{"compound": "InGa4As5", "space_group": "I-4m2", "system": "on the lattice of InGa4P5", "method": "DFT (r2SCAN)", "remark": "without LO-TO splitting", "top optical phonon [cm⁻¹]": 308}
{"compound": "cubic perovskite KTaO3", "method": "HISS+SOC", "calculated smallest direct gap [eV]": 4.775, "observed": "smallest direct gap = 4.35 eV (single crystal, spectroscopic ellipsometry)"}
{"compound": "Zr2PdPtCu2In2", "space_group": "P-4m2, #115", "method": "hybrid DFT (HSE06)", "volume [Å³ per atom]": 17.2}
{"compound": "CaB2SiO6", "space_group": "R-3", "method": "DFT (r2SCAN)", "lowest optical phonon at the zone centre (negative if imaginary) [cm⁻¹]": 199.1, "mean lattice thermal conductivity at 300 K [W/(m K)]": 16.06, "lattice thermal conductivity across the c axis at 300 K [W/(m K)]": 19.27, "lattice thermal conductivity along the c axis at 300 K [W/(m K)]": 9.641, "mean lattice thermal conductivity at 300 K with a single isotope of each element [W/(m K)]": 16.31}